DFT results

Ga2AlNP2(100) surface (Imm2, orthorhombic), 7.2 Å thin film by HSE06@PBE => theoretical minimum vertical band gap 1.292 eV
lanthanum yttrium oxide(11-20) surface (P3m1, trigonal), 3.8 Å thin film by PBE => theoretical minimum vertical band gap 3.121 eV
GeSiC2 (I-42d), (110) surface, 11.1 Å film, hydrogen-capped by HSE06@PBE => theoretical minimum vertical band gap 2.972 eV
ordered InTe0.5Se0.5 (P63mc, hexagonal), atomically thin sheet, 2 monolayers by HSE06 => theoretical minimum vertical band gap 1.547 eV
CdHgZnTe3 (Imm2, orthorhombic) by HSE06@PBE => theoretical minimum vertical band gap 1.054 eV
2H-tungsten ditelluride (P63/mmc, hexagonal), atomically thin sheet, 4 monolayers by LDA (VWN) => theoretical minimum vertical band gap 0.998 eV
defect stannite zinc thiogallate(101) surface, 9.3 Å thin film by HSE06+D4 => theoretical minimum vertical band gap 3.215 eV
InAl2AsSb2 (I-4m2, tetragonal) by HSE06@PBE => theoretical minimum vertical band gap 1.088 eV
Cd2HgS2Se(11-20) surface (P3m1, trigonal), 8.5 Å thin film by PBE => theoretical minimum vertical band gap 1.208 eV
MgCdZn2O4 (Amm2) by r2SCAN => theoretical minimum vertical band gap 1.152 eV
ordered Si1.5Ge0.5CO2 (C2, monoclinic), atomically thin sheet, layer number N = 1 by LDA => theoretical minimum vertical band gap 2.157 eV
zinc telluride(10-10) surface (P63mc, hexagonal), 5.0 Å thin film by PBEsol => theoretical minimum vertical band gap 0.205 eV; vs measured: bulk ZnTe (F-43m): band gap 2.26 eV
β-TaNO (P21/c) by PBE0@PBE => theoretical minimum vertical band gap 4.170 eV; vs measured: smallest direct gap 2.67 eV (powder, optical)
CaAsTe3 (R-3, rhombohedral) by HSE06@PBE => theoretical minimum vertical band gap 1.472 eV
ordered Sr0.5Ca0.5O(11-20) surface (P-6m2, hexagonal), 3.4 Å thin film by PBEsol => theoretical minimum vertical band gap 0.892 eV
ordered In0.5Ga0.5As0.5Sb0.5(11-20) surface (R3m, rhombohedral), 8.8 Å thin film by PBE => theoretical minimum vertical band gap 0.796 eV
LiCa4GaAs4 (Cm, monoclinic) by PBE => theoretical minimum vertical band gap 0.246 eV
Cd3SSeTe(11-20) surface (P3m1, trigonal), 8.7 Å thin film by HSE06 => theoretical minimum vertical band gap 2.279 eV
CaAl2Si2(11-20) surface (P-3m1, trigonal), 8.3 Å thin film by r2SCAN => theoretical minimum vertical band gap 1.058 eV
orthorhombic tridymite (SiO2) (C2221), (110) surface, 4.4 Å film by PBE+D3(BJ) => theoretical minimum vertical band gap 5.338 eV; vs measured: bulk SiO2 (P42/mnm): optical gap 8.75 eV (single crystal, 290 K, optical absorption threshold)
SrCaGe(001) surface (Pnma, orthorhombic), 9.2 Å thin film by PBE (remark: doubtful: the gap is so narrow that the bands may be crossed or inverted) => theoretical minimum vertical band gap 0.125 eV
ScInO3(11-20) surface (R3c, rhombohedral), 10.8 Å thin film by HSE03 => theoretical minimum vertical band gap 3.263 eV
boron nitride(110) surface (F-43m, cubic), 5.1 Å thin film by non-SCC DFTB+LJ (tight binding) => theoretical minimum vertical band gap 4.840 eV; vs measured: BN (hexagonal (layered), P63/mmc): smallest direct gap 6.42 eV (film, 300 K, photocurrent excitation spectroscopy)
diamond-cubic Ge (Fd-3m) by LDA => theoretical minimum vertical band gap 0.299 eV